Crystal	Space group	System	Functional	Remark	Result	experiment
Tl3Ga5O12	Cm	-	HSE06	-	calculated band-gap energy 2.33 eV	-
cubic BaSnO3 (110) covered by tetragonal NbAs (101), fit 2	-	-	r2SCAN+rVV10	this method failed a lab check: work of separation	work of separation 2.55 J/m²	-
Fm-3m HfB12(100) on Fm-3m MgS(100)	-	-	r2SCAN+rVV10	-	minimum interfacial distance 1.98 Å; interface dipole 0.961 eV	-
C15 HfV2	Fd-3m	no spin	r2SCAN	-	atomic volume 16.1 Å^3/atom	HfV2 (Fd-3m): volume = 16.80 Å³/atom (diffraction)
cubic Si (110) covered by orthorhombic Bi2S3 (100)	-	-	r2SCAN+rVV10	-	work of separation 1.23 J/m²; minimum interfacial distance 2.16 Å; interface dipole -0.856 eV	-
trigonal SnS2 (0001) covered by rhombohedral Al2O3 (0001)	-	-	r2SCAN+rVV10	-	work of separation 0.379 J/m²; minimum interfacial distance 2.68 Å; interface dipole 0.542 eV	-
I4/mcm TiSb2(101) on P42/nmc ZrO2(001)	-	-	r2SCAN+rVV10 with HSE06 band edges	this method failed a lab check: a barrier's change between two metals on one substrate	electron injection barrier 1.02 eV; hole injection barrier 4.67 eV	-
P63/mmc Ru(10-10) on Pm-3m BaSnO3(100)	-	-	r2SCAN+rVV10 with HSE06 band edges	this method failed a lab check: a barrier's change between two metals on one substrate	electron injection barrier -0.119 eV; hole injection barrier 2.70 eV	-